CoNiO3 [R-3] | PBEsol+SOC | computed VBM–CBM gap: 0.0 eV
4H-Ag [P63/mmc], +2% biaxial strain in the (0001) plane | PBEsol | computed VBM–CBM gap: 0.0 eV [observed: unstrained Ag (Fm-3m): band gap 0 eV (a metal, no gap)]
ScZn3InO6 [R3m], at 4 GPa | HSE12s+SOC | computed VBM–CBM gap: 3.5 eV
TiIrRh2 [P4/mmm] | HSE06 | computed VBM–CBM gap: 0.0 eV
GaAlN2 [R3m], +0.5% uniaxial strain along [11-20] | r²SCAN | computed VBM–CBM gap: 3.2 eV
CdAl4As4Se [R3m] | HSE06 | computed VBM–CBM gap: 2.3 eV
TaPd5 [P2/m] | r²SCAN | computed VBM–CBM gap: 0.0 eV
AlGa3P2As2 [P3m1], at 4 GPa | PBEsol+D3 | computed VBM–CBM gap: 1.0 eV
Ca2LaNbO6 [R3], at 4 GPa | RS-DDH | computed VBM–CBM gap: 6.0 eV
CsNaPdH2 [I4mm], -0.75% biaxial strain in the (001) plane | PBEsol | computed VBM–CBM gap: 0.3 eV
InAl3As2Sb2 [R3m] | AM05 | computed VBM–CBM gap: 0.4 eV
TaWGeSi3 [P4mm], +1.6% biaxial strain in the (100) plane, other dimensions held | AM05 | computed VBM–CBM gap: 0.0 eV
MnAg3S4 [I-42m] | HSE06 | computed VBM–CBM gap: 0.0 eV
SrCu2 [I4_1/amd] | r²SCAN | computed VBM–CBM gap: 0.0 eV
La2Rh3Ge [R-3m], -4.5% biaxial strain in the (0001) plane | HSEsol | computed VBM–CBM gap: 0.0 eV
Cs2Cd2SSe2 [C2/m] | optB88-vdW | computed VBM–CBM gap: 1.2 eV